Simulation summary

Crystal, Symmetry, System, Method, Remark, Result, observed
A15 Cr3Si, -, -, PET-OMAD-S (machine-learned potential), -, lowest optical phonon at the zone centre (negative if imaginary) 217.4 cm⁻¹, -
VCu7, Fm-3m, -, r²SCAN, -, density 8.565 g/cm³; mean distance to the nearest neighbour 2.571 Å; lattice constant a 7.271 Å; mean distance from the Cu site to its 12 nearest neighbours 2.571 Å, -
CdMg4O5, I-4m2, +4.5% shear strain between [001] and [100], TASK, -, calculated smallest direct gap 3.321 eV, -
HfSiO4, P4/nbm, -, PBEsol, -, formation energy -3.13 eV/atom, "HfSiO4 (I41/amd): formation enthalpy = -2050 kJ/mol (powder, 298 K, drop solution calorimetry)"
2H-VSe2, -, -, HSE03, -, calculated band gap 0.51 eV, -
SrSnO3, Cmcm, -, r²SCAN, -, density 6.381 g/cm³; mean distance to the nearest neighbour 2.169 Å; lattice constant a 3.187 Å; lattice constant b 10.78 Å; lattice constant c 7.706 Å; mean distance from the Sn site to its 6 nearest neighbours 2.100 Å, "SrSnO3 (orthorhombic, Pnma): density = 6.56 g/cm³ (powder, X-ray density)"
LaAuSb2, P4/nmm, -, BEEF-vdW, -, volume 27.0 Å³/atom, volume = 25.66 Å³/atom (diffraction)
ZnTe, F-43m, +1.5% biaxial strain in the (111) plane, DSH, -, calculated band gap 2.24 eV, unstrained ZnTe (F-43m): band gap = 2.26 eV (bulk)
SbCoF6, R-3, -, PBEsol, -, formation energy -1.99 eV/atom, -
Zr3MoRu2Si3, Amm2, -, PET-OMat-S (machine-learned potential), -, volume 16.3 Å³/atom, -
In2S, Cmcm, -, r2SCAN+SOC, -, density of states within about 0.2 eV of the Fermi level 0.194 states/eV per atom, -
La3YO, Pm-3m, at 2 GPa, r²SCAN, -, density of states within about 0.2 eV of the Fermi level 0.767 states/eV per atom, -
BaTi2Ir2, I4/mmm, -, PET-OMat-S (machine-learned potential), without LO-TO splitting, highest zone-center phonon frequency 274 cm-1, -
YCuP, P-62m, -, optB88-vdW, -, density of states within about 0.2 eV of the Fermi level 0.852 states/eV per atom, -
KVBrCl5, Imm2, -, r2SCANh, doubtful: it includes the strain energy of another functional's geometry, energy of mixing from KVCl6 and KVBr6 in the F-43m structure 0.940 meV/atom, -
LiTl2AlCl6, Fm-3m, -, SevenNet-0 (machine-learned potential), -, formation energy -1.46 eV/atom, -
ScGa2AlN4, Cmmm, -, GW (G0W0 from r2SCAN), -, calculated band gap 1.51 eV, -
Mg2GeSiAs4, I-4, -, HSE06, -, calculated band gap 1.84 eV, -
SrAuZnGa2, I-4m2, -, vdW-DF-cx, -, volume 20.5 Å³/atom, -
Nb2FeZn3, R-3m, -, MACE-MPA-0 (machine-learned potential), -, elastic constant C44 78.96 GPa; highest zone-centre vibration of the computed cell 305.0 cm⁻¹; Poisson's ratio (Hill average) 0.296; longitudinal speed of sound in a polycrystal 5.284 km/s; transverse speed of sound in a polycrystal 2.842 km/s; elastic Debye temperature 385.1 K, -
BeTe, P42/mnm, -, DD-RSH-CAM, -, calculated smallest direct gap 3.155 eV, "BeTe (zinc blende, F-43m): smallest direct gap = 4.1 eV (300 K, optical reflection)"
SiBr3, R-3, at 1 GPa, evGW@r2SCAN, -, calculated band gap 7.32 eV, -
MgCd3Te4, I-42m, -, PET-OMAD-S (machine-learned potential), without LO-TO splitting, highest zone-center phonon frequency 242 cm-1, -
MoW2Ru3Ni6, C2/m, -, SevenNet-l3i5 (machine-learned potential), -, volume 12.8 Å³/atom, -
Zr4InN2S, P-6m2, -, PBEsol, -, elastic constant C33 274.3 GPa; elastic constant C44 109.5 GPa; Poisson's ratio (Hill average) 0.270; longitudinal speed of sound in a polycrystal 6.267 km/s; transverse speed of sound in a polycrystal 3.516 km/s; elastic Debye temperature 464.2 K, -
Sr2Ca2Bi2S, I4/mmm, -, PET-MAD-S 1.6 (machine-learned potential), -, volume 34.4 Å³/atom, -
ZrZn5, Cmmm, -, PBEsol, without LO-TO splitting, highest zone-center phonon frequency 231 cm-1, -
Sr5N2S2, C2/m, -, SevenNet-0+D3(BJ) (machine-learned potential), -, shear modulus (Hill average) 20.06 GPa; Young's modulus (Hill average) 51.92 GPa; Poisson's ratio (Hill average) 0.294; longitudinal speed of sound in a polycrystal 4.172 km/s; transverse speed of sound in a polycrystal 2.254 km/s; elastic Debye temperature 256.9 K, -
BaCdAu2Ga, I-4m2, -, PBEsol, -, volume 23.8 Å³/atom, -
Cu2SiO3, Cmc21, -, HISS, -, calculated smallest direct gap 3.698 eV, -
Pb2ZrTaO6, R3m, -, rSCAN, -, density of states within about 0.2 eV of the Fermi level 0.433 states/eV per atom, -
AgCuAl2Se4, I-42m, -, PBEsol, -, mean electron effective mass 0.10 m_e, -